DFT results

SrNbNO2 (P4/mmm) was studied in PBEsol, where its atomic volume equals 13.1 A^3/atom.
Within HSE06+D3, C12H10Cl2ZnN2O4 (P-1, no. 2) is found to have an atomic volume of 10.5 A^3/atom.
Sn4Si9C (Cm) (+1.6% uniaxial strain along [001]) was studied in PET-MAD-S 1.6 (machine-learned potential), where its atomic volume equals 21.9 A^3/atom.
Within MACE-MPA-0 (machine-learned potential), Pb3MgHg2Te6 (lead magnesium mercury telluride) (Cmmm, no. 65) (pressurized to 4 GPa) is found to have an atomic volume of 29.6 A^3/atom.
When C4H10NO5Re (Pca21) is measured, the volume is 9.40 Å³/atom (100 K, diffraction). C4H10NO5Re (Pca2_1, no. 29) was studied in rVV10, where its atomic volume equals 9.3 A^3/atom.
Within r2SCAN, ordered Ag2ZnSi0.5Ge0.5Se2Te2 (C2, no. 5) is found to have an atomic volume of 27.3 A^3/atom.
Within PBEsol, tetragonal SrHfO3 (I4/mcm) is found to have an atomic volume of 13.4 A^3/atom.
Within PBEsol, intermetallic Au8Zn2In (C2/m, no. 12) is found to have an atomic volume of 16.8 A^3/atom.
Within rMS-RPBEl, ordered CsSrP0.5As0.5 (P4mm, no. 99) ((001) plane strained biaxially by -0.75%) is found to have an atomic volume of 42.3 A^3/atom.
Within PBEsol, Cu3AsS3Se (Cm) (-2.25% biaxial strain in the (010) plane) is found to have an atomic volume of 18.3 A^3/atom.
C10H8N2O2Se (P-1, no. 2) was studied in SevenNet-l3i5+D3(BJ) (machine-learned potential), where its atomic volume equals 10.4 A^3/atom.
Within PET-OMat-S (machine-learned potential), ZrNb2Ti3Ge2Si (Amm2, no. 38) ((010) plane strained biaxially by +2.4%) is found to have an atomic volume of 17.4 A^3/atom.